* K₂CaC₂O₆ (R-3m), under biaxial strain of +3% in the (0001) plane: MACE-MPA-0 (machine-learned potential) energy relative to the unstrained cell 9.995 meV/atom, mean in-plane stress, positive in tension 3.525 GPa
* ZrWN₂ (P-6m2): GGA-PBEsol density of states within about 0.2 eV of the Fermi level 0.227 states/eV per atom, mean Fermi velocity 2.881 10⁵ m/s
* Ruddlesden-Popper Sr₂SnO₄ (I4/mmm), under an applied pressure of 4 GPa: rigid-ion Morse (force field) bulk modulus 131 GPa; vs experimental value: Sr2SnO4 (I4/mmm) at ambient pressure: bulk modulus = 122 GPa (powder, synchrotron XRD in a diamond anvil cell)
* ordered Ta₀.₅Nb₀.₅Al₅ (P312), under biaxial strain of +0.75% in the (0001) plane: r²SCAN volume 16.1 Å³ per atom
* Ga₂AlN₃ (Cm): PBE+D3(BJ) (remark: doubtful: it includes the strain energy of another functional's geometry) energy relative to the Imm2 order 3.058 meV/atom
* Cs₂AuSbBr₆ (P4/mmm), with the lattice vectors of Cs₂AuSbI₆: GGA-PBEsol (remark: doubtful) density of states at the Fermi level 0.225 states/eV per atom
* MoCrS₂Se₂ (P3m1), under biaxial strain of -1.2% in the (0001) plane: vdW-DF-C09 calculated smallest direct gap 0.723 eV
* Al₃PAsSb (Imm2): SevenNet-0 (machine-learned potential) bulk modulus 67 GPa
* Li3As (P63/mmc): GW (G0W0 from PBE) calculated band gap 1.21 eV
* Cu₃Ni₃In₂Sb₂ (Pmm2): LDA density of states within about 0.2 eV of the Fermi level 0.374 states/eV per atom
* ordered PbSe₀.₅Te₀.₅ (P4/mmm): GFN1-xTB (tight binding) volume 28.3 Å³ per atom
* Cu₂CoInF₇ (Imma): PBE+U magnetic moment 0.27 μB per atom